Computed values

With PBE+D3(BJ), we obtain for a 2D sheet of In2SeS (2L, θ = 180°, S atop In) a calculated band gap of 1.20 eV.

Calculations on strontiofluorite (SrF2) with GW (G0W0 from PBE) yield a calculated band gap of 9.93 eV.

Calculations on ZrTaMo (space group Cmme, orthorhombic) (2/2 SL) with PBEsol yield a calculated band gap of 0.00 eV.

Calculations on InGaPAs (space group Pmm2, orthorhombic) (1/1 SL) with PBEsol+D3(BJ) yield a calculated band gap of 0.43 eV.

Calculations on Zn3SSe2 (space group I-4m2) with HSE06@PBE yield a calculated band gap of 2.54 eV.

Calculations on a 2D sheet of GeSb2Se4 with rev-vdW-DF2 (remark: doubtful: the gap is so narrow that the bands may be crossed or inverted) yield a calculated band gap of 0.07 eV.

In the lab, Ba0.5Sr0.5TiO3 (alloy, Pm-3m) shows an optical gap of 3.96 eV (film). With HSE06, we obtain for BaSrTi2O6 (space group Pmma, orthorhombic) (2/2 SL) a calculated band gap of 3.22 eV.

With PBE0@PBE, we obtain for ZnCdHg2S4 (space group Pm, monoclinic) (1/1 SL) a calculated band gap of 2.03 eV.

With PBE, we obtain for Li3PSe2S2 (space group P-42m, tetragonal) (2/2 SL) a calculated band gap of 1.90 eV.

With r²SCAN+D3(BJ), we obtain for a 2D sheet of ScSbTe3 (double layer, interlayer rotation 180°, Te over a subsurface Te site) (remark: doubtful: the gap is so narrow that the bands may be crossed or inverted) a calculated band gap of 0.04 eV.

Calculations on a 2D sheet of Sb2SeTe2 (2L, parallel, top-layer Te over bottom-layer Se) with PBE+D3(BJ) yield a calculated band gap of 0.34 eV.

Calculations on PbGeSn2S2Se2 (space group P4/mmm, tetragonal) (2/2 SL) with HSE06 (remark: doubtful: the step to a band edge, which was taken from another method's bands, may not hold here) yield a calculated band gap of 0.00 eV.

Calculations on AlGaAsP (space group Pmm2, orthorhombic) (4/4 SL) with HSE06@PBE yield a calculated band gap of 1.97 eV.

With HSE06@PBE, we obtain for a 2D sheet of Al2TeSe (2L, parallel, top-layer Se over bottom-layer Al) a calculated band gap of 1.97 eV.

With GW (G0W0 from PBE), we obtain for KSnP (space group P63mc, hexagonal) a calculated band gap of 1.41 eV.

Experiment gives AlN (F-43m) a band gap of 5.34 eV (zincblende). With HSE06@PBE, we obtain for AlN (space group F-43m, cubic) a calculated band gap of 4.59 eV.

Calculations on AlGaP2O8 (space group C2, monoclinic) (1/1 SL) with HSE06@PBE yield a calculated band gap of 7.08 eV.

Calculations on ScInGa2O6 (space group P-3m1) (1 + 1 superlattice) with GW (G0W0 from PBE) yield a calculated band gap of 3.89 eV.

With mBJ, we obtain for AlGaN2 (space group P3m1, trigonal) (1/1 SL) a calculated band gap of 3.96 eV.

Calculations on a 2D sheet of WSeTe (2L, parallel, top-layer Te over bottom-layer Se) with PBE+D3(BJ) yield a calculated band gap of 0.85 eV.

In experiments on Mo2Se3Te (alloy, P63/mmc), the optical gap is 1.42 eV (1 layer, photoluminescence peak). Calculations on Mo2Se3Te (space group P3m1, trigonal) with SCAN yield a calculated band gap of 0.69 eV.

With PBEsol, we obtain for MgZnCd2Te4 (space group Pmm2, orthorhombic) (2/2 SL) a calculated band gap of 1.09 eV.

Calculations on Pt2NiPdSi2 (space group P-4m2, tetragonal) (1/1 SL) with WC yield a calculated band gap of 0.00 eV.

With PBE+D3(BJ), we obtain for ZrSnSe4 (space group P3m1) a calculated band gap of 0.32 eV.

Calculations on Pt4GeSi3 (space group Pm, monoclinic) with PBE yield a calculated band gap of 0.00 eV.

Calculations on ScInAlN3 (space group P3m1, trigonal) with PBEsol0 yield a calculated band gap of 3.61 eV.

With GLLB-SC, we obtain for a sheet of MoSeTe (two layers, parallel, Se over Te) a calculated band gap of 1.06 eV.

Calculations on a 2D sheet of InS with r²SCAN+rVV10 yield a calculated band gap of 2.36 eV.

With WC, we obtain for a sheet of VTe2 (two layers, turned 180°, Te over Te) (remark: doubtful: the gap is so narrow that the bands may be crossed or inverted) a calculated band gap of 0.10 eV.

Calculations on DyLuPt2Bi2 (space group P-4m2) (1 + 1 superlattice) with r²SCAN yield a calculated band gap of 0.00 eV.

With GW (G0W0 from PBE), we obtain for Al3Ga3P4As2 (space group Cm) (1 + 1 superlattice) a calculated band gap of 1.99 eV.

With PBEsol, we obtain for Ir2Au3 (space group Immm, orthorhombic) a calculated band gap of 0.00 eV.